| compound | space group | system | method | remark | result | observed |
|---|---|---|---|---|---|---|
| AlNbO₇W | R3 | - | DFT (r2SCAN) | - | volume per atom 19.4 A^3/atom | - |
| BaWSiN4 | I-4 | - | hybrid DFT (HSE06) | - | calculated band gap E_g 3.63 eV | - |
| GaNbNi | F4̄3m | - | DFT (PBE) | - | magnetization M 0.00 Bohr magnetons per atom | - |
| B₂NaO₆Rb₂Sc | P3̄m1 | - | DFT (r2SCAN) | - | magnetization M 0.00 Bohr magnetons per atom | - |
| AlAs₂AuK₂ | Ibam | - | hybrid DFT (HSE06) | - | calculated band gap E_g 0.87 eV | - |
| Li₅NbNi₂O₈ | P2 | - | hybrid DFT (HSE06) | - | calculated band gap E_g 2.67 eV | - |
| CaI₂O₆ | P3̄ | - | r²SCAN+rVV10 | - | formation energy from the elements -1.14 eV per atom | CaI2O6 (P21/c): formation enthalpy = -1002.5 kJ/mol, or -1.1545 eV/atom (single crystal, 298 K) |
| Fe₂Ge₂Lu | P4/nmm | - | DFT (r2SCAN) | - | formation energy from the elements -0.28 eV per atom | - |
| BeNdO₃Rb | P6₃/mmc | - | hybrid DFT (HSE06) | 4f levels left out | calculated minimum direct band gap 4.39 eV | - |
| α-B₃BiO₆ | C2 | - | DD-r²SCANH with spin-orbit coupling | - | calculated band gap E_g 6.30 eV | band gap = 4.55 eV (single crystal) |
| Pd₃Sb₄Sm₃ | I4̄3d | - | DFT (r2SCAN) | 4f moments left out | magnetization M 0.00 Bohr magnetons per atom | - |
| CoTiO3 | R-3 | double counting: following, kelvin: 600 | PBEsol+DMFT at 600 K | - | relative DMFT spectral weight of the magnetic ions at the poorer gap edge (taken as 0 for no gap or a gap set by a wide band) 8 %; mean long-time local moment on cobalt in dynamical mean-field theory 2.9 μB | - |
| B₄CeTi | P6/mmm | - | DFT (r2SCAN) | - | volume per atom 10.3 A^3/atom | - |
| Ag₃F₂₂Mo₃ | P4/m | - | r²SCAN+U | - | formation energy from the elements -2.19 eV per atom | - |
| Cl₉Cs₃W₂ | R3m | - | r²SCAN+U | - | volume per atom 30.6 A^3/atom | Cl9Cs3W2 (P63/mmc): volume = 28.83 Å³/atom (diffraction) |
| CaCo₂Ni₃ | P6/mmm | - | DFT (r2SCAN) | - | volume per atom 13.8 A^3/atom | - |
| F₆NaRbZr | P4/nmm | - | PET-MAD, harmonic (on a structure that the potential relaxed and DFT didn't) | - | frequency of the softest zone-centre optic mode with a machine-learning interatomic potential (negative when imaginary) 51 1/cm; highest Γ-point phonon frequency without LO-TO splitting (machine-learning potential) 593 1/cm; lowest phonon frequency at cell-doubling wavevectors from a machine-learning potential (negative if imaginary) 13 1/cm; wavenumber of the largest imaginary mode from a machine-learned force field (written as negative, 0 if absent) 0 1/cm; maximum phonon frequency (machine-learning potential) 636 1/cm; average phonon frequency from a machine-learning interatomic potential 228 1/cm | - |
| FeNaO₄P | Cmcm | - | r²SCAN+U | - | maximum local magnetic moment 3.42 μB; saturation magnetisation μ_0M_s 0.00 T; energy change from FM to the most stable non-FM ordering -4 meV per magnetic atom | - |
| Br₃CsPb | P1̄ | - | r²SCAN+rVV10 | - | magnetization M 0.00 Bohr magnetons per atom | - |
| F₂KO₂P | I4₁ | - | r²SCAN+rVV10 | - | magnetization M 0.00 Bohr magnetons per atom | - |
| CMg₃Mn | P3m1 | - | DFT (r2SCAN) | - | magnetization M 0.00 Bohr magnetons per atom | - |
| Gd(OH)3 | P63/m | - | r²SCAN+rVV10 | - | magnetization M 0.00 Bohr magnetons per atom | saturation moment per atom = 0.9986 μB (powder, in a saturating field, 2 K, SQUID magnetisation) |
| AuIO₄ | Cc | - | DFT (PBE) | - | calculated minimum direct band gap 1.37 eV | - |
| Ca₂O₁₀RbTa₃ | P4/mmm | - | hybrid DFT (HSE06) | - | calculated band gap E_g 3.68 eV | - |